Relaxed structures from a DFT study of S on O's site in ZrO2 (P42/nmc)

They can include metastable forms and reference structures, such as a clean host or a free molecule. Learned potentials proposed many of the starting structures, and made any amorphous part.

A periodic cell (O39SZr20, charge +4), relaxed in r2SCAN with forces of up to 0.54 eV/Å left:
60
Lattice="3.6008 7.2017 -5.2272 3.6008 7.2017 5.2272 7.2017 -3.6008 -5.2272" pbc="T T T"
S 9.356 4.008 -8.663
O 10.561 3.423 -7.762
O 10.447 6.098 -7.629
O 8.319 4.651 -7.516
Zr 6.169 4.435 -6.64
Zr 9.905 4.7 -6.031
O 6.447 2.724 -5.484
O 6.317 6.178 -5.488
O 9.914 2.67 -5.367
O 13.541 9.857 -5.378
O 4.585 4.417 -5.164
O 9.772 6.521 -5.175
O 11.725 7.937 -5.246
O 8.118 0.888 -5.128
O 7.798 8.081 -4.89
O 8.236 4.556 -4.823
Zr 11.337 9.612 -4.199
Zr 4.732 6.183 -4.116
Zr 8.124 -0.851 -4.02
Zr 8.132 2.674 -3.965
Zr 4.56 2.736 -3.923
Zr 7.992 9.865 -3.947
Zr 11.875 6.283 -3.814
Zr 8.173 6.374 -3.742
O 2.841 2.602 -2.755
O 6.33 2.766 -2.838
O 9.919 2.848 -2.787
O 6.223 6.524 -2.771
O 6.176 9.65 -2.775
O 9.859 9.934 -2.849
O 10.084 6.348 -2.683
O 8.197 1.002 -2.579
O 11.911 8.259 -2.564
O 4.461 4.587 -2.545
O 7.978 11.645 -2.501
O 4.61 0.655 -2.446
O 8.231 8.107 -2.357
O 8.117 4.719 -2.213
Zr 6.428 0.778 -1.478
Zr 2.807 0.849 -1.259
Zr 2.802 4.498 -1.257
Zr 6.279 4.496 -1.299
Zr 10.021 4.512 -1.334
Zr 10.038 8.096 -1.289
Zr 6.273 11.708 -1.299
Zr 6.522 8.163 -1.23
O 6.125 2.525 -0.3
O 2.712 2.767 -0.206
O 6.328 6.383 -0.18
O 9.861 6.3 -0.088
O 6.385 9.936 -0.138
O 4.561 4.507 0.153
O 4.524 8.174 0.18
O 8.149 8.151 0.175
O 0.997 0.889 0.254
O 7.724 4.406 0.331
Zr 7.958 6.337 1.185
Zr 4.479 6.271 1.322
O 6.269 6.169 2.396
O 4.591 8.102 2.831

A periodic cell (O39SZr20, charge +1, atomic moments summing to 0.8 μB), relaxed in r2SCAN with forces of up to 0.13 eV/Å left:
60
Lattice="3.6008 7.2017 -5.2272 3.6008 7.2017 5.2272 7.2017 -3.6008 -5.2272" pbc="T T T"
O 9.819 2.612 -8.031
O 8.139 4.526 -7.668
Zr 6.371 4.484 -6.579
Zr 9.9 4.488 -6.504
O 6.509 6.251 -5.587
O 6.3 2.697 -5.516
O 9.967 2.681 -5.468
O 9.895 6.286 -5.508
O 13.384 9.868 -5.469
O 8.117 0.958 -4.976
O 4.492 4.454 -4.981
O 8.152 4.463 -5.031
O 8.149 8.108 -5.042
O 11.62 8.09 -4.933
Zr 8.045 6.289 -3.98
Zr 8.108 9.891 -3.967
Zr 11.677 9.92 -3.968
Zr 4.513 2.63 -3.926
Zr 8.095 2.773 -3.912
Zr 11.684 6.333 -3.899
Zr 8.152 -0.606 -3.737
Zr 4.403 6.005 -3.722
O 6.341 -0.847 -2.869
O 2.704 2.592 -2.893
O 6.3 2.713 -2.893
O 9.903 2.8 -2.873
O 6.25 6.226 -2.893
O 9.855 6.195 -2.92
O 9.897 9.896 -2.887
O 6.353 9.985 -2.824
O 4.621 0.908 -2.462
O 8 4.498 -2.45
O 8.052 8.074 -2.44
O 8.15 0.987 -2.308
O 4.441 4.414 -2.305
O 11.654 7.99 -2.331
O 4.494 8.083 -2.288
O 8.146 11.802 -2.338
Zr 2.902 0.894 -1.387
Zr 9.715 4.517 -1.371
Zr 9.824 8.112 -1.357
Zr 6.338 0.895 -1.271
Zr 2.607 4.494 -1.263
Zr 6.263 4.509 -1.286
Zr 6.291 8.12 -1.283
Zr 6.387 11.718 -1.271
O 2.844 2.743 -0.264
O 6.306 2.704 -0.262
O 6.315 6.319 -0.296
O 9.751 6.352 -0.322
O 6.247 9.927 -0.255
O 8.062 4.502 0.185
O 8.058 8.132 0.187
S 0.934 0.892 0.308
O 4.591 4.518 0.294
O 4.503 8.105 0.375
Zr 8.149 6.315 1.25
Zr 4.514 6.274 1.322
O 6.344 6.418 2.293
O 4.503 8.107 3.205

A periodic cell (O39SZr20, charge +5, atomic moments summing to 0.8 μB), relaxed in r2SCAN with forces of up to 0.48 eV/Å left:
60
Lattice="3.6008 7.2017 -5.2272 3.6008 7.2017 5.2272 7.2017 -3.6008 -5.2272" pbc="T T T"
S 9.542 4.189 -8.572
O 10.615 3.425 -7.738
O 10.402 5.991 -7.637
O 8.37 4.446 -7.524
Zr 9.919 4.652 -5.937
O 6.43 2.724 -5.466
O 6.337 6.178 -5.485
O 9.936 2.637 -5.33
O 13.497 9.841 -5.332
O 8.122 0.898 -5.153
O 4.567 4.416 -5.2
O 9.801 6.491 -5.158
O 11.695 7.977 -5.215
O 7.891 8.09 -4.984
O 8.234 4.538 -4.802
Zr 11.416 9.687 -4.201
Zr 4.745 6.167 -4.137
Zr 8.138 -0.824 -4.041
Zr 8.018 9.849 -3.951
Zr 4.554 2.748 -3.937
Zr 8.098 2.654 -3.947
Zr 11.875 6.31 -3.813
Zr 8.166 6.381 -3.747
O 9.882 9.952 -2.86
O 6.306 2.782 -2.824
O 6.225 6.555 -2.796
O 6.177 9.666 -2.79
O 2.839 2.596 -2.744
O 9.874 2.81 -2.745
O 10.093 6.357 -2.658
O 8.113 0.94 -2.573
O 4.453 4.603 -2.566
O 11.941 8.299 -2.573
O 4.61 0.647 -2.497
O 7.958 11.641 -2.508
O 8.227 8.131 -2.404
O 8.107 4.749 -2.228
Zr 6.363 0.787 -1.411
Zr 9.741 11.625 -1.422
Zr 2.812 0.836 -1.289
Zr 6.28 4.504 -1.307
Zr 9.989 4.521 -1.33
Zr 10.039 8.117 -1.32
Zr 6.5 8.188 -1.269
Zr 6.233 11.718 -1.301
Zr 2.81 4.466 -1.248
O 6.202 2.556 -0.285
O 2.69 2.734 -0.196
O 6.29 6.395 -0.207
O 9.846 6.316 -0.054
O 6.337 9.948 -0.142
O 4.572 4.476 0.145
O 8.122 8.187 0.11
O 4.521 8.162 0.233
O 0.937 0.879 0.291
O 7.808 4.453 0.302
Zr 7.905 6.401 1.1
Zr 4.46 6.244 1.353
O 6.295 6.12 2.391
O 4.58 8.06 2.858

A periodic cell (O95SZr48, charge +4), relaxed in r2SCAN:
144
Lattice="0 -7.2017 10.4544 7.2017 -10.8025 0 7.2017 10.8025 0" pbc="T T T"
O 11.64 -2.914 0.059
O 4.499 -6.254 0.201
O 7.988 -6.306 0.23
O 4.481 -2.683 0.243
O 8.008 -2.684 0.229
O 8.14 0.899 0.231
O 4.475 4.461 0.226
O 8.096 4.455 0.237
O 8.124 7.99 0.161
O 11.388 0.826 0.299
O 0.935 0.881 0.292
O 4.402 0.895 0.26
Zr 11.364 -1.196 1.039
Zr 1.087 -1.051 1.115
Zr 8.102 -8.048 1.22
Zr 11.572 2.787 1.166
Zr 11.783 -4.619 1.269
Zr 4.517 -4.453 1.257
Zr 8.139 -4.457 1.293
Zr 4.502 -0.896 1.32
Zr 8.012 -0.91 1.278
Zr 4.444 2.662 1.332
Zr 8.062 2.684 1.313
Zr 8.11 6.212 1.294
S 12.979 0.461 1.768
O 2.728 -4.559 2.332
O 10.043 -4.24 2.272
O 9.83 -0.867 2.334
O 9.891 2.598 2.343
O 6.283 2.747 2.35
O 9.768 -8.368 2.4
O 6.258 -4.486 2.367
O 6.281 -0.938 2.384
O 2.641 -0.684 2.371
O 6.299 6.238 2.387
O 7.008 -10.881 2.664
O 6.796 -8.19 2.789
O 4.6 -6.508 2.833
O 8.239 -6.073 2.824
O 0.853 -2.622 2.772
O 4.434 -2.641 2.848
O 11.912 -2.385 2.766
O 8.055 0.903 2.845
O 4.437 4.437 2.838
O 8.098 -2.722 2.862
O 4.582 0.916 2.851
O 11.938 1.04 2.904
O 8.13 4.462 2.875
Zr 2.762 -6.313 3.92
Zr 6.424 -6.264 3.86
Zr 2.654 -2.711 3.916
Zr 6.284 -2.718 3.889
Zr 9.953 -2.672 3.866
Zr 6.324 0.872 3.941
Zr 9.8 0.917 3.922
Zr 6.315 4.449 3.908
Zr 9.933 -6.279 4.001
Zr 13.538 -2.753 4.013
Zr 2.898 0.911 4.02
Zr 6.329 -9.683 4.389
O 2.621 -4.486 4.927
O 9.968 -4.464 4.932
O 10.039 -0.862 4.92
O 6.311 -11.694 5.032
O 10.007 -8.076 5
O 6.356 -4.503 4.981
O 13.544 -4.532 4.98
O 2.683 -0.923 4.968
O 6.302 -0.92 4.986
O 6.304 2.657 4.984
O 9.918 2.677 4.962
O 6.272 -7.867 5.257
O 8.143 -9.819 5.372
O 4.497 -2.73 5.448
O 8.188 -2.676 5.442
O 11.754 -2.728 5.432
O 4.48 0.871 5.438
O 8.162 0.871 5.422
O 4.598 -9.825 5.524
O 8.211 -6.278 5.459
O 11.763 -6.285 5.496
O 4.371 -6.242 5.485
O 0.88 -2.708 5.457
O 8.099 4.465 5.492
Zr 8.083 -11.728 6.528
Zr 11.727 -8.086 6.546
Zr 0.901 -4.538 6.521
Zr 4.511 -4.492 6.533
Zr 8.11 -4.462 6.505
Zr 11.72 -4.5 6.546
Zr 4.522 -0.952 6.512
Zr 8.096 -0.922 6.523
Zr 11.728 -0.925 6.512
Zr 8.114 2.681 6.523
Zr 4.494 -8.003 6.619
Zr 8.108 -8 6.631
O 9.912 -11.703 7.54
O 9.906 -0.906 7.542
O 6.303 -11.708 7.599
O 2.676 -8.066 7.605
O 9.923 -8.056 7.579
O 9.91 -4.559 7.57
O 2.708 -4.513 7.58
O 6.309 -4.484 7.58
O 13.513 -4.505 7.605
O 6.31 -0.905 7.581
O 6.334 2.702 7.604
O 6.305 -8.122 7.706
O 8.087 -9.915 8.012
O 11.7 -2.698 8.043
O 4.51 0.905 8.006
O 8.103 0.879 8.031
O 8.1 -13.479 8.053
O 4.493 -9.908 8.085
O 0.898 -6.274 8.121
O 4.514 -6.301 8.107
O 8.074 -6.314 8.077
O 11.74 -6.329 8.133
O 4.502 -2.679 8.075
O 8.104 -2.712 8.062
Zr 9.885 -10.03 9.02
Zr 6.307 -13.485 9.137
Zr 2.705 -9.97 9.078
Zr 6.298 -9.889 9.148
Zr 9.906 -6.31 9.127
Zr 13.543 -6.331 9.13
Zr 6.308 -2.76 9.133
Zr 2.691 -2.724 9.094
Zr 9.908 -2.681 9.089
Zr 6.308 0.824 9.084
Zr 2.707 -6.286 9.159
Zr 6.309 -6.315 9.166
O 9.734 -11.764 10.14
O 9.808 -8.226 10.102
O 6.21 -15.335 10.249
O 6.274 -11.693 10.189
O 2.673 -8.154 10.182
O 2.667 -4.472 10.207
O 6.268 -4.534 10.217
O 9.955 -4.45 10.182
O 6.33 -0.958 10.194
O 9.906 -0.927 10.161
O 13.492 -8.179 10.25
O 6.247 -8.071 10.265

A periodic cell (O95SZr48, charge +5, atomic moments summing to 0.8 μB), relaxed in r2SCAN:
144
Lattice="0 -7.2017 10.4544 7.2017 -10.8025 0 7.2017 10.8025 0" pbc="T T T"
O 11.624 -2.858 0.122
O 8.007 -6.259 0.21
O 4.478 -6.216 0.181
O 4.468 -2.661 0.243
O 8.045 -2.678 0.23
O 8.151 0.905 0.235
O 4.458 4.447 0.238
O 8.084 4.467 0.248
O 8.105 7.979 0.159
O 4.395 0.901 0.261
O 11.474 0.881 0.258
O 0.863 0.882 0.365
Zr 1.097 -1.072 1.11
Zr 11.422 -1.108 1.058
Zr 11.527 2.839 1.121
Zr 8.152 -7.992 1.21
Zr 11.753 -4.612 1.269
Zr 4.513 -4.416 1.265
Zr 8.129 -4.436 1.304
Zr 4.505 -0.882 1.332
Zr 8.031 -0.901 1.289
Zr 4.457 2.664 1.347
Zr 8.059 2.685 1.321
Zr 8.101 6.216 1.312
S 5.964 -10.202 1.846
O 2.726 -4.573 2.344
O 10.006 -4.306 2.312
O 9.847 -0.838 2.337
O 9.781 -8.358 2.41
O 6.262 -4.472 2.377
O 6.284 -0.945 2.39
O 2.64 -0.693 2.383
O 9.907 2.549 2.352
O 6.279 2.745 2.364
O 6.282 6.241 2.403
O 7.04 -10.935 2.705
O 6.735 -8.399 2.718
O 4.607 -6.534 2.826
O 8.159 -6.201 2.811
O 0.854 -2.635 2.777
O 11.908 -2.371 2.774
O 8.108 -2.708 2.864
O 4.431 -2.644 2.853
O 11.98 0.822 2.871
O 4.578 0.906 2.864
O 8.04 0.901 2.853
O 4.428 4.428 2.852
O 8.13 4.446 2.887
Zr 2.755 -6.312 3.933
Zr 6.368 -6.23 3.913
Zr 2.654 -2.715 3.929
Zr 6.29 -2.692 3.889
Zr 9.962 -2.672 3.87
Zr 9.77 0.908 3.946
Zr 6.296 4.442 3.912
Zr 9.902 -6.283 3.996
Zr 13.533 -2.791 4.02
Zr 2.892 0.906 4.035
Zr 6.315 0.881 3.953
Zr 6.324 -9.746 4.466
O 2.639 -4.494 4.943
O 9.939 -4.468 4.938
O 10.025 -0.875 4.937
O 9.961 -8.078 5.013
O 13.536 -4.555 5.002
O 6.339 -4.494 4.976
O 2.676 -0.928 4.986
O 6.3 -0.903 4.997
O 6.301 2.661 5.006
O 9.939 2.679 4.97
O 6.3 -11.735 5.058
O 6.29 -7.893 5.218
O 8.137 -9.847 5.402
O 8.16 -2.67 5.445
O 11.74 -2.749 5.429
O 8.168 0.883 5.427
O 4.581 -9.846 5.532
O 8.185 -6.263 5.468
O 11.73 -6.297 5.488
O 4.415 -6.239 5.471
O 0.879 -2.727 5.46
O 4.499 -2.719 5.454
O 4.465 0.881 5.453
O 8.116 4.464 5.508
Zr 0.895 -4.546 6.542
Zr 4.504 -4.478 6.54
Zr 8.112 -4.45 6.514
Zr 11.718 -0.957 6.528
Zr 4.518 -0.945 6.532
Zr 8.084 -0.921 6.529
Zr 8.097 2.686 6.547
Zr 8.094 -11.757 6.554
Zr 11.719 -8.083 6.564
Zr 4.482 -8.004 6.616
Zr 8.12 -7.995 6.632
Zr 11.712 -4.519 6.553
O 6.302 -11.707 7.612
O 9.911 -11.707 7.571
O 2.675 -8.057 7.608
O 9.921 -8.053 7.605
O 2.706 -4.518 7.593
O 6.304 -4.488 7.586
O 9.902 -4.548 7.579
O 13.504 -4.507 7.63
O 6.306 -0.901 7.592
O 9.895 -0.904 7.558
O 6.321 2.721 7.631
O 6.303 -8.116 7.685
O 8.092 -9.908 8.031
O 11.693 -2.689 8.039
O 4.504 0.906 8.033
O 8.093 0.894 8.035
O 8.096 -13.48 8.056
O 4.491 -9.902 8.087
O 4.508 -6.307 8.103
O 8.079 -6.314 8.082
O 11.727 -6.314 8.115
O 4.498 -2.68 8.082
O 8.092 -2.699 8.067
O 0.889 -6.27 8.159
Zr 6.296 -13.461 9.14
Zr 2.703 -9.959 9.074
Zr 9.885 -10.004 9.059
Zr 6.298 -9.875 9.143
Zr 9.906 -6.293 9.131
Zr 13.514 -6.313 9.146
Zr 6.299 -2.754 9.147
Zr 2.689 -2.702 9.108
Zr 9.896 -2.646 9.086
Zr 6.299 0.83 9.107
Zr 2.719 -6.281 9.152
Zr 6.312 -6.31 9.16
O 9.857 -8.189 10.142
O 6.269 -11.671 10.205
O 9.783 -11.749 10.17
O 2.652 -8.141 10.184
O 2.626 -4.474 10.218
O 6.272 -4.535 10.229
O 9.932 -4.428 10.185
O 6.285 -0.953 10.21
O 9.895 -0.906 10.172
O 6.215 -15.305 10.292
O 13.471 -8.185 10.281
O 6.261 -8.063 10.266

A periodic cell (O39SZr20, charge +5, net moment 1 μB), relaxed in HSE06 with forces of up to 0.14 eV/Å left:
60
Lattice="3.6008 7.2017 -5.2272 3.6008 7.2017 5.2272 7.2017 -3.6008 -5.2272" pbc="T T T"
S 9.537 4.186 -8.551
O 10.61 3.446 -7.742
O 10.397 5.97 -7.647
O 8.389 4.439 -7.515
Zr 9.921 4.646 -5.925
O 6.435 2.724 -5.493
O 6.318 6.18 -5.503
O 13.493 9.846 -5.351
O 9.936 2.633 -5.332
O 4.573 4.421 -5.185
O 9.798 6.481 -5.162
O 11.691 7.98 -5.202
O 8.116 0.887 -5.14
O 7.89 8.089 -4.972
O 8.25 4.538 -4.786
Zr 11.41 9.698 -4.206
Zr 4.756 6.174 -4.136
Zr 8.137 -0.833 -4.033
Zr 8.098 2.648 -3.95
Zr 8.016 9.848 -3.955
Zr 4.554 2.757 -3.937
Zr 11.875 6.316 -3.814
Zr 8.18 6.384 -3.739
O 9.873 9.959 -2.878
O 2.838 2.595 -2.76
O 6.306 2.791 -2.849
O 9.871 2.814 -2.759
O 6.241 6.559 -2.814
O 6.185 9.661 -2.803
O 10.105 6.362 -2.662
O 8.11 0.943 -2.561
O 11.943 8.302 -2.564
O 4.608 0.632 -2.484
O 4.453 4.611 -2.549
O 7.947 11.644 -2.497
O 8.239 8.124 -2.393
O 8.111 4.757 -2.214
Zr 6.363 0.769 -1.41
Zr 9.719 11.622 -1.424
Zr 2.812 0.839 -1.287
Zr 6.285 4.505 -1.305
Zr 9.994 4.521 -1.332
Zr 10.05 8.113 -1.317
Zr 6.52 8.196 -1.275
Zr 6.224 11.724 -1.296
Zr 2.808 4.464 -1.242
O 6.218 2.551 -0.305
O 2.691 2.731 -0.202
O 6.297 6.406 -0.222
O 6.337 9.95 -0.16
O 9.843 6.312 -0.063
O 8.114 8.192 0.123
O 4.57 4.474 0.154
O 4.511 8.164 0.249
O 0.933 0.879 0.303
O 7.787 4.458 0.308
Zr 7.894 6.399 1.09
Zr 4.454 6.239 1.356
O 6.287 6.109 2.374
O 4.585 8.056 2.874

A periodic cell (O39SZr20, charge +4), relaxed in HSE06 with forces of up to 0.27 eV/Å left:
60
Lattice="3.6008 7.2017 -5.2272 3.6008 7.2017 5.2272 7.2017 -3.6008 -5.2272" pbc="T T T"
S 9.351 4.025 -8.647
O 10.553 3.453 -7.781
O 10.458 6.107 -7.629
O 8.332 4.637 -7.513
Zr 9.908 4.7 -6.023
O 6.449 2.724 -5.507
O 6.304 6.177 -5.504
O 9.912 2.661 -5.376
O 13.537 9.862 -5.397
O 4.589 4.42 -5.152
O 9.758 6.519 -5.186
O 11.721 7.931 -5.234
O 8.113 0.879 -5.12
O 7.791 8.08 -4.874
O 8.251 4.554 -4.804
Zr 11.322 9.607 -4.203
Zr 4.743 6.189 -4.115
Zr 8.122 -0.858 -4.018
Zr 8.136 2.669 -3.971
Zr 7.985 9.862 -3.95
Zr 4.564 2.741 -3.926
Zr 11.883 6.285 -3.807
Zr 8.185 6.373 -3.736
O 6.33 2.768 -2.86
O 9.847 9.936 -2.865
O 2.847 2.599 -2.766
O 9.92 2.863 -2.805
O 6.232 6.53 -2.788
O 6.178 9.644 -2.788
O 10.096 6.351 -2.688
O 8.202 1.011 -2.569
O 11.916 8.256 -2.554
O 4.458 4.595 -2.532
O 7.965 11.645 -2.488
O 4.609 0.64 -2.431
O 8.237 8.097 -2.345
O 8.122 4.731 -2.194
Zr 6.431 0.769 -1.48
Zr 9.748 11.633 -1.416
Zr 2.814 0.849 -1.254
Zr 2.808 4.495 -1.251
Zr 6.285 4.492 -1.292
Zr 10.028 4.513 -1.339
Zr 10.047 8.09 -1.289
Zr 6.265 11.713 -1.289
Zr 6.536 8.167 -1.233
O 6.131 2.52 -0.314
O 2.715 2.766 -0.212
O 6.328 6.389 -0.192
O 6.392 9.937 -0.151
O 9.858 6.298 -0.099
O 4.559 4.504 0.165
O 4.513 8.177 0.198
O 8.145 8.155 0.186
O 1 0.89 0.267
O 7.692 4.404 0.343
Zr 7.947 6.337 1.177
Zr 4.474 6.269 1.323
O 6.263 6.152 2.378
O 4.602 8.104 2.847

A periodic cell (O39SZr20, charge +5, net moment 1 μB), relaxed in DD-RSH-CAM with forces of up to 0.11 eV/Å left:
60
Lattice="3.6008 7.2017 -5.2272 3.6008 7.2017 5.2272 7.2017 -3.6008 -5.2272" pbc="T T T"
S 9.528 4.191 -8.529
O 10.605 3.456 -7.75
O 10.406 5.967 -7.649
O 8.4 4.438 -7.504
Zr 9.927 4.643 -5.908
O 6.445 2.728 -5.517
O 6.3 6.181 -5.527
O 13.485 9.849 -5.376
O 9.937 2.624 -5.342
O 4.572 4.42 -5.173
O 9.799 6.487 -5.172
O 11.693 7.98 -5.185
O 8.115 0.884 -5.127
O 7.888 8.085 -4.957
O 8.265 4.537 -4.76
Zr 11.401 9.708 -4.212
Zr 4.763 6.178 -4.135
Zr 8.137 -0.837 -4.033
Zr 8.096 2.644 -3.953
Zr 8.005 9.846 -3.961
Zr 4.554 2.764 -3.942
Zr 11.882 6.319 -3.814
Zr 8.199 6.382 -3.725
O 6.305 2.806 -2.873
O 9.865 9.971 -2.904
O 2.844 2.596 -2.775
O 9.868 2.819 -2.773
O 6.248 6.554 -2.833
O 6.186 9.645 -2.824
O 10.117 6.361 -2.672
O 4.607 0.621 -2.468
O 8.105 0.942 -2.547
O 4.45 4.616 -2.538
O 11.937 8.304 -2.55
O 7.932 11.645 -2.486
O 8.252 8.118 -2.38
O 8.119 4.772 -2.193
Zr 6.361 0.762 -1.403
Zr 9.697 11.622 -1.432
Zr 2.819 0.838 -1.283
Zr 6.294 4.506 -1.3
Zr 10.004 4.517 -1.329
Zr 10.066 8.109 -1.311
Zr 6.541 8.2 -1.282
Zr 6.213 11.732 -1.292
Zr 2.814 4.461 -1.243
O 6.223 2.545 -0.329
O 2.691 2.729 -0.218
O 6.297 6.416 -0.243
O 6.331 9.952 -0.179
O 9.843 6.312 -0.075
O 8.112 8.199 0.139
O 4.571 4.469 0.162
O 0.928 0.882 0.32
O 7.759 4.459 0.32
O 4.498 8.161 0.286
Zr 7.882 6.399 1.079
Zr 4.447 6.23 1.362
O 6.287 6.093 2.352
O 4.593 8.049 2.896

A periodic cell (O39SZr20, charge +4), relaxed in DD-RSH-CAM with forces of up to 0.20 eV/Å left:
60
Lattice="3.6008 7.2017 -5.2272 3.6008 7.2017 5.2272 7.2017 -3.6008 -5.2272" pbc="T T T"
S 9.34 4.025 -8.64
O 10.543 3.469 -7.794
O 10.467 6.109 -7.627
O 8.344 4.632 -7.51
Zr 9.908 4.7 -6.01
O 6.456 2.724 -5.525
O 6.291 6.178 -5.524
O 9.912 2.655 -5.391
O 13.545 9.866 -5.424
O 9.753 6.522 -5.197
O 11.721 7.937 -5.212
O 8.11 0.875 -5.104
O 4.592 4.421 -5.139
O 7.789 8.078 -4.861
O 8.261 4.552 -4.787
Zr 11.311 9.62 -4.2
Zr 4.75 6.192 -4.116
Zr 8.122 -0.861 -4.014
Zr 8.136 2.665 -3.969
Zr 7.978 9.861 -3.952
Zr 4.562 2.746 -3.931
Zr 11.888 6.282 -3.804
Zr 8.198 6.373 -3.726
O 6.326 2.773 -2.878
O 9.836 9.938 -2.881
O 2.852 2.602 -2.779
O 9.924 2.875 -2.828
O 6.235 6.527 -2.806
O 6.181 9.632 -2.803
O 10.106 6.35 -2.7
O 8.204 1.02 -2.55
O 4.457 4.602 -2.518
O 11.907 8.257 -2.541
O 7.955 11.645 -2.476
O 4.609 0.626 -2.418
O 8.247 8.085 -2.331
O 8.124 4.738 -2.18
Zr 6.432 0.762 -1.475
Zr 9.73 11.631 -1.421
Zr 2.82 0.851 -1.251
Zr 6.296 4.493 -1.284
Zr 10.032 4.512 -1.348
Zr 10.053 8.083 -1.283
Zr 6.259 11.717 -1.284
Zr 2.81 4.488 -1.25
Zr 6.56 8.168 -1.235
O 6.138 2.518 -0.33
O 2.717 2.762 -0.222
O 6.325 6.397 -0.209
O 6.388 9.938 -0.167
O 9.863 6.297 -0.11
O 4.555 4.501 0.173
O 4.501 8.175 0.217
O 8.142 8.157 0.204
O 1 0.893 0.279
O 7.669 4.407 0.357
Zr 7.931 6.335 1.165
Zr 4.473 6.264 1.321
O 6.263 6.137 2.362
O 4.611 8.105 2.863
